* yttrium bismuth oxide Y2BiO2 (space group I4/mmm, no. 139), +1.5% biaxial strain in the (001) plane: GGA-PBEsol strain normal to the (001) plane -0.972 %
* Pb2FeTaO6 (lead iron tantalate) (space group Fm-3m, no. 225), +2% uniaxial strain along [111]: r²SCAN0 (remark: not the ground state) largest spin moment on one atom 4.316 μB; vs lab value: unstrained Pb2FeTaO6 (alloy, R3m): ordered moment = 3.08 μB (for Fe, 10 K, neutron powder diffraction)
* GeSi2O6 (space group C222, no. 21), -1% uniaxial strain along [001]: DFT-LDA volume 14.4 Å³/atom
* Pr2O3 (space group P6/mmm): HSE06 hybrid DFT net moment 0.80 μB/atom
* L10 PtPd, -0.75% biaxial strain in the (001) plane: EAM (force field) energy relative to the unstrained cell 1.135 meV/atom, mean in-plane stress, positive in tension -1.641 GPa
* Sn2ZrTiO6 (space group P4mm): GGA-PBE hole mass (harmonic mean over directions) 0.540 m_e
* titanium bismuth scandium oxide TiBiSc2O6 (space group R32, no. 155), on the lattice of TiYSc2O6: SCAN largest spin moment on one atom 0.457 μB
* KLiH2Te2 (space group Pm): GGA-PBE hole mass (harmonic mean over directions) 0.798 m_e